crystal & symmetry & system & method & remark & result & observed \\
\hline
Sr$_{2}$SiS$_{4}$ & P2$_{1}$/m, no. 11 & selenium substituting for sulfur (site 2 of 3), 1/16 substitution & TASK & - & theoretical largest energy gap near the Fermi level 4.278 eV; theoretical electronic gap between occupied and empty levels 4.278 eV & Sr2SiS4 (P21/m): optical gap 4.35 eV (roughly, the onset of absorption, at an unstated temperature, by diffuse reflectance, on a powder) \\
CrSeBr & - & 2D form & PBEsol & - & theoretical largest energy gap near the Fermi level 0.231 eV; theoretical electronic gap between occupied and empty levels 0.231 eV & - \\
defect chalcopyrite ZnAl$_{2}$Te$_{4}$ & - & - & HSE06 & - & theoretical largest energy gap near the Fermi level 2.549 eV; theoretical electronic gap between occupied and empty levels 2.549 eV & - \\
VOF$_{3}$ & - & neutral oxygen-site vacancy in a sheet, 40 atoms/cell & HISS & doubtful & theoretical largest energy gap near the Fermi level 3.208 eV & - \\